Calculated properties

Experimentally, unstrained ZnAl2O4 (Fd-3m) has a volume of 9.44 Å³/atom (diffraction). We ran HSE06 on ZnAl2O4 spinel (Fd-3m) (+3.6% biaxial strain in the (111) plane) and found that its cell volume per atom is 10 A^3/atom.

When Mg3La4Ge (P4/mmm) is calculated with r2SCAN, the cell volume per atom is 30 A^3/atom.

When AgCuF8Ti (P3m1, trigonal) (pressure: 12 GPa) is calculated with MACE-MPA-0 (machine-learned potential), the cell volume per atom is 12 A^3/atom.

When GeSnSTe (P4/mmm) (at 2 GPa) is calculated with r2SCAN, the cell volume per atom is 25 A^3/atom.

We ran rev-vdW-DF2 on AuClS2 (C2221, orthorhombic) (uniaxial strain ε = -1% along [100]) and found that its cell volume per atom is 24 A^3/atom.

We ran HSE06+D3 on I3OP (Pmn21, orthorhombic) (uniaxial strain ε = +1.5% along [001]) and found that its cell volume per atom is 41 A^3/atom.

When Bi4La5Sb (I4/m, tetragonal) (uniaxial strain ε = +1% along [001]) is calculated with PET-MAD-S 1.6 (machine-learned potential), the cell volume per atom is 37 A^3/atom.

When MoO4Zn2 (C2/c, monoclinic) is calculated with PBEsol, the cell volume per atom is 13 A^3/atom.

When Ag3BiSe4 (I-42m, tetragonal) is calculated with PET-OMat-S (machine-learned potential), the cell volume per atom is 29 A^3/atom.

When Al6CuPt3Rh2 (Cmmm, orthorhombic) is calculated with PET-OMat-S (machine-learned potential), the cell volume per atom is 14 A^3/atom.

When AlCrNi2 (P42/mmc, tetragonal) is calculated with SevenNet-0 (machine-learned potential), the cell volume per atom is 12 A^3/atom.

When Cu2SbZr (P63/mmc, hexagonal) is calculated with r2SCAN+rVV10, the cell volume per atom is 17 A^3/atom.

We ran BEEF-vdW on NiSi2Zr (Pmn21, orthorhombic) and found that its cell volume per atom is 14 A^3/atom.

We ran MACE-MPA-0 (machine-learned potential) on K2ZnCoH6 (P-3m1) and found that its cell volume per atom is 13 A^3/atom.

We ran r2SCAN on InNb3Ru4 (R-3m, rhombohedral) and found that its cell volume per atom is 16 A^3/atom.

When Cl2GaI2Y (P-1, triclinic) (+1% (001) biaxial strain) is calculated with rVV10, the cell volume per atom is 36 A^3/atom.

We ran PBEsol on BaCa4P4Sr (C2/m, monoclinic) and found that its cell volume per atom is 29 A^3/atom.

We ran r2SCAN on double perovskite GeLa2MgO6 (-2% (0001) biaxial strain) and found that its cell volume per atom is 11 A^3/atom.

As measured, UPtSn (F-43m) has a volume of 24.14 Å³/atom (diffraction). When UPtSn (P-62m) is calculated with PET-OMat-S (machine-learned potential), the cell volume per atom is 22 A^3/atom.

When InAl3PAs3 (P3m1) is calculated with PET-MAD-S 1.6 (machine-learned potential), the cell volume per atom is 24 A^3/atom.

When Ba2Pd4AuBi3 (P-4m2) is calculated with HSE06, the cell volume per atom is 25 A^3/atom.

When FeB2 (P6/mmm) is measured, the volume is 8.12 Å³/atom (diffraction). When FeB2 (P6/mmm) is calculated with PBEsol, the cell volume per atom is 7 A^3/atom.

We ran revTPSS on NPtSSc (P4/mmm, tetragonal) and found that its cell volume per atom is 14 A^3/atom.

When Cd6S7SeZn2 (P3m1, trigonal) is calculated with SevenNet-0 (machine-learned potential), the cell volume per atom is 25 A^3/atom.

We ran PBEsol on BSb (P42/mnm, tetragonal) and found that its cell volume per atom is 19 A^3/atom.

In experiments on CSi (F-43m), the volume is 10.35 Å³/atom (diffraction). We ran r2SCAN-L on zinc-blende CSi and found that its cell volume per atom is 10 A^3/atom.

In experiments on unstrained C18H10Cl2O2S2 (P-1), the volume is 11.20 Å³/atom (130 K, diffraction). We ran rVV10 on C18H10Cl2O2S2 (P-1, triclinic) (uniaxial strain ε = +1.5% along [100]) and found that its cell volume per atom is 11 A^3/atom.

We ran EAM (force field) on Cu3Ta (P-6m2, hexagonal) and found that its cell volume per atom is 13 A^3/atom.

We ran r2SCAN+SOC on GaInLu4N2 (P-6m2, hexagonal) and found that its cell volume per atom is 19 A^3/atom.

Experiment gives CO2 (Pa-3) at ambient pressure a volume of 14.82 Å³/atom (150 K, diffraction). We ran HSE06+D3 on CO2 (P42/mnm, tetragonal) (pressure: 8 GPa) and found that its cell volume per atom is 11 A^3/atom.

Experimentally, Bi2O6Sr (P-31m) at ambient pressure has a volume of 15.77 Å³/atom (diffraction). When Bi2O6Sr (P-31m, trigonal) (pressure: 2.5 GPa) is calculated with HSE06, the cell volume per atom is 16 A^3/atom.

We ran PBEsol on O8TiZr3 (I-42m, tetragonal) (+0.8% (001) biaxial strain) and found that its cell volume per atom is 11 A^3/atom.